Calculated properties

KRhO2 (R-3m)
functional: r²SCANh
calculated Eg: 2.83 eV

Ra3Pd2AgHg3 (P-62m)
functional: DFT-r2SCAN
density ρ: 9.92 g/cm3
E_compound − E_competing phases: 55 meV/atom
atomization energy per atom: 2.32 eV atom⁻¹
total density of states (TDOS) at EF: 0.39 per eV per atom

potassium niobium sulfide K3NbS4 (I-43m)
functional: DFT-HSE06
calculated Eg: 3.10 eV

intermetallic TiNbRu2 (Fm-3m)
functional: DFT-PBEsol
formation enthalpy: -0.45 eV atom⁻¹

LiHB2O4 (P1)
functional: DFT-r2SCAN
density ρ: 2.15 g/cm3
E_compound − E_competing phases: 57 meV/atom
atomization energy per atom: 5.71 eV atom⁻¹

Cs2MgGeSe4 (I-42m)
functional: r²SCAN+rVV10
formation enthalpy: -1.14 eV atom⁻¹

hafnium niobium telluride HfNbTe (P4/nmm)
functional: optB88-vdW
calculated Eg: 0.00 eV

titanium hydride TiH3 (Fm-3m)
functional: DFT-r2SCAN
highest magnetic moment on any atom: 0.38 μB
magnetization: 0.30 T
Fermi-level spin polarization magnitude: 8 %
energy by which FM order is favored over the best competing order: 6 meV per magnetic atom

CsGeIO6 (P312)
functional: DFT-r2SCAN
cell volume per atom: 16.8 A^3/atom

Cs2CuSbCl6 (Fm-3m)
functional: r²SCAN+rVV10 with independent particles and HSE06's gap, at 589 nm
birefringence at 589 nm (if below the direct band gap): 0.000
real part of the refractive index at 589 nm (provided the direct gap exceeds the photon energy): 2.52

francium lanthanum oxide FrLaO2 (Pna2_1)
functional: DFT-HSE06
remark: without LO-TO splitting
ω_max(Γ): 623 cm^-1

Bi2Br3Cl3 (R32)
functional: r²SCAN+rVV10
cell volume per atom: 31.1 A^3/atom

Sb2S2BrCl (Pmc2_1)
functional: a calculation of effective masses (r²SCAN on HSE06+D3's structure, without spin-orbit coupling)
minimum eigenvalue of the hole effective-mass tensor: 0.52 m0
largest principal effective mass of holes: 1.15 m0
energy separation between the highest and second-highest valence bands at the VBM k-point: 0.57 eV
minimum energy separation to the next conduction band for states near the CBM: 0.01 eV
closest approach in energy of the top valence band to the next lower band around the VBM: 0.33 eV

vanadium rhenium silicide V3Re4Si (Im-3m)
functional: PBEsol with the coupling to phonons
Sommerfeld coefficient: 10.02 mJ/(mol K²)

BaMo3Te3 (P63/m), compare: mixture
functional: PBE against the same mixture
PBE energy relative to the mixture of competing phases: 77 meV/atom

SrNi2Si2 (I4/mmm), wavelength: 800, thickness: 10
functional: DFT-PBE
chroma C*: 5
solar absorptance of a flat surface: 43 %
T_vis (daylight, 10 nm thick film): 43 %
hyperbolic bandwidth: 0.00 eV
ΔR between polarizations at 800 nm: 3 points

manganese sulfide MnS2 (Pnnm)
functional: r²SCAN+rVV10
highest magnetic moment on any atom: 4.21 μB
magnetization: 0.00 T
energy by which FM order is favored over the best competing order: -140 meV per magnetic atom
observed: MnS2 (pyrite, Pa-3): ordered moment 5 μB (for Mn)

cesium potassium oxide CsKO (P2_1/c)
functional: DFT-r2SCAN
formation enthalpy: -1.09 eV atom⁻¹

perovskite LaYO3
functional: DFT-r2SCAN
cell volume per atom: 15.3 A^3/atom

2H-MoTe2 (P63/mmc)
functional: DFT-HSE06
calculated smallest direct band-gap energy Eg,dir: 1.41 eV
observed: smallest direct gap 1.06 eV (roughly, as the A exciton's energy, at an unstated temperature, by spectroscopic ellipsometry, on exfoliated multilayer flakes)

MgAl2SiP4 (I-4)
functional: DFT-r2SCAN
formation enthalpy: -0.61 eV atom⁻¹

LaRuSnO (P4/nmm)
functional: a learned potential, on a structure that the potential relaxed and DFT didn't
equilibrium volume V0 from ML force field relaxation only (no DFT relaxation): 20.09 A^3/atom
MLIP formation energy (MLIP-relaxed structure, no DFT relaxation): -1.644 eV atom⁻¹
ΔE_MLIP vs. competing phases (MLIP-relaxed, not DFT-relaxed): 183 meV/atom

CaTeI (P2_1/c)
functional: r²SCAN+rVV10
calculated Eg: 0.63 eV

Li3H2F (Cmc21)
functional: DFT-r2SCAN
formation enthalpy: -1.33 eV atom⁻¹